First-principles data

GGA-PBE predicts that L12 Fe3Pt has an atomic volume of 13.0 Å³ per atom. Experimentally, it has a volume of 14.49 Å³/atom (diffraction). r²SCAN+rVV10 predicts that Sr3Fe2O5Br2 [I4/mmm] (+1.5% (001) biaxial strain) (remark: not the ground state) has an atomic volume of 16.7 Å³ per atom. Measurements on unstrained Sr3Fe2O5Br2 (I4/mmm) find a volume of 16.56 Å³/atom (diffraction). GGA-PBEsol predicts that WSe3 [Pm-3m] has an atomic volume of 29.3 Å³ per atom. GGA-PBE predicts that zinc-blende GaSb [F-43m] has an atomic volume of 30.0 Å³ per atom. GFN1-xTB (tight binding) gives Co2NiSi6 [P-3m1] (under an applied pressure of 16 GPa) an atomic volume of 12.8 Å³ per atom. GGA-PBE predicts that NbP [I41md] has an atomic volume of 16.0 Å³ per atom. optB88-vdW gives cubic PbZrO3 an atomic volume of 14.7 Å³ per atom. When PbZrO3 (Pbam) is measured, the volume is 14.27 Å³/atom (100 K, diffraction). SevenNet-l3i5 (machine-learned potential) predicts that ferroelectric orthorhombic ZrO2 has an atomic volume of 11.8 Å³ per atom. Measurements on it find a volume of 11.28 Å³/atom (diffraction). GGA-PBEsol predicts that K2LiTe3 [Cmcm] has an atomic volume of 34.3 Å³ per atom. GFN1-xTB (tight binding) predicts that ordered In0.5Ga0.25Al0.25N [Pm] has an atomic volume of 14.9 Å³ per atom. GGA-PBEsol gives CSi3 [P21/m] an atomic volume of 15.0 Å³ per atom. GGA-PBEsol gives NiPt [R-3m] an atomic volume of 13.0 Å³ per atom. GGA-PBEsol gives hexagonal CdTe an atomic volume of 34.2 Å³ per atom. Experiment gives CdTe (F-43m) a volume of 34.01 Å³/atom (diffraction). GGA-PBEsol gives YBiTeSe [R3m] an atomic volume of 29.3 Å³ per atom. GGA-PBEsol gives La2Se2HI [Pmm2] an atomic volume of 26.4 Å³ per atom. r2SCAN meta-GGA gives simple cubic Bi [Pm-3m] an atomic volume of 34.3 Å³ per atom. Measurements on Bi (R-3m) find a volume of 35.39 Å³/atom (diffraction). rev-vdW-DF2 gives ScGe2SbTe5 [P3m1] (uniaxially strained by +1.6% along [1-100]) an atomic volume of 29.4 Å³ per atom. PET-OMat-S+D3(BJ) (machine-learned potential) predicts that GaInN2 [P3m1] has an atomic volume of 13.6 Å³ per atom. SevenNet-0 (machine-learned potential) gives BaGa2HfO6 [I-42m] an atomic volume of 12.0 Å³ per atom. GGA-PBEsol predicts that BiSb [R3m] has an atomic volume of 32.2 Å³ per atom. MACE-MPA-0 (machine-learned potential) gives KCuO [C2/c] (under an applied pressure of 2.5 GPa) an atomic volume of 19.0 Å³ per atom. In the lab, KCuO (I-4m2) at ambient pressure shows a volume of 19.82 Å³/atom (diffraction). PET-OMAD-S (machine-learned potential) gives Zr2NTe [Pmm2] (+1.5% (100) biaxial strain) an atomic volume of 18.3 Å³ per atom. MACE-MPA-0 (machine-learned potential) gives IrCoNiSi6 [Imm2] an atomic volume of 14.0 Å³ per atom. GGA-PBEsol predicts that fluorite-type SnO2 [Fm-3m] has an atomic volume of 10.9 Å³ per atom. As measured, SnO2 (P42/mnm) has a volume of 11.91 Å³/atom (diffraction).